Simulation summary

HSE06+D3 gives bromotrifluoromethane (space group Cmc21, orthorhombic) a computed Eg of 6.66 eV.

optB88-vdW gives CuRu (space group Pm-3m, cubic) a computed Eg of 0.00 eV.

PBEsol gives AlGaO3 (space group C2/c, monoclinic) ((001)-plane biaxial strain: -1.6%) a computed Eg of 3.08 eV. Experimentally, AlGaO3 (alloy, R-3c) has a band gap of 6.45 eV (film, XPS energy-loss onset).

HSE06 gives brannerite-type zinc metavanadate ((010)-plane biaxial strain: -3%) a computed Eg of 3.48 eV. As measured, unstrained ZnV2O6 (C2/m) has a band gap of 2.09 eV (powder, diffuse reflectance).

PBEsol+DMFT gives MgMnSi (space group P4/nmm, tetragonal) (+2.4% uniaxial strain parallel to [001]) a computed Eg of 0.00 eV.

rev-vdW-DF2 gives MoPtTe4 (space group C2/m, monoclinic) a computed Eg of 0.00 eV.

evGW@r2SCAN gives Co4MgS8Zn (space group F-43m, cubic) (-3% (111) biaxial strain, out-of-plane dimension fixed) (remark: doubtful: the k-points may have missed a band edge, or a crossing of bands) a computed Eg of 1.68 eV.

HSEsol gives Al4Ru5Ti (space group P4/mmm, tetragonal) a computed Eg of 0.00 eV.

GW (G0W0@PBEsol) predicts that CdHgTe4Zn2 (space group Pm, monoclinic) has a computed Eg of 1.19 eV.

HSEsol gives U2Co3Si (space group P63/mmc) a computed Eg of 0.00 eV.

r2SCAN gives GaPSiSr2 (space group P21/m, monoclinic) a computed Eg of 0.17 eV.

PBE0 predicts that Pb6SSeTe4 (space group Cm, monoclinic) has a computed Eg of 1.65 eV.

PBEsol+DMFT gives TaTiW4 (space group C2/m, monoclinic) a computed Eg of 0.00 eV.

HSE06+D3(BJ) predicts that tantalum trisulfide (space group Cmcm, orthorhombic) has a computed Eg of 0.00 eV. In experiments on TaS3 (phase not stated), the optical gap is 0.16 eV (charge density wave state, full gap 2Delta, optical conductivity).

r2SCAN gives Pt3Al (space group Pm-3m) (+1% biaxial strain in the (111) plane) a computed Eg of 0.00 eV.

r2SCAN+rVV10 gives IrLa3Mg3Pd2 (space group P-62m, hexagonal) a computed Eg of 0.00 eV.

DD-RSH-CAM gives C4FeN6 (space group P42/mnm, tetragonal) a computed Eg of 5.59 eV.

HSE06+D3 predicts that MoSe6W2 (space group P-6m2, hexagonal) has a computed Eg of 1.58 eV.

HSE06 gives C3MoNbSi (space group P3m1, trigonal) (P3m1-type order, 14% pairs of dissimilar atoms) a computed Eg of 0.00 eV.

HSE12 gives Cd4PbSe5 (space group Imm2, orthorhombic) (-4.5% axial strain along [001] at fixed cross-section) a computed Eg of 2.24 eV.

HSE06 predicts that calcium fluoride (space group P63/mmc, hexagonal) has a computed Eg of 8.18 eV. Experiment gives CaF2 (Fm-3m) a band gap of 12.0 eV.

TPSS predicts that Ba4BrIN2 (space group R-3m, rhombohedral) (lattice fixed to that of Sr4N2BrI) has a computed Eg of 0.49 eV.

B1WC predicts that hafnium oxide (space group Pca21, orthorhombic) (-1.5% uniaxial strain parallel to [001]) has a computed Eg of 5.84 eV. Measurements on unstrained HfO2 (monoclinic, P21/c) find a band gap of 5.7 eV.

HSE06 gives iron oxychloride (space group P2/c, monoclinic) (lattice fixed to that of FeOBr) a computed Eg of 3.03 eV. In experiments on unstrained FeOCl (Pmmn), the band gap is 1.9 eV.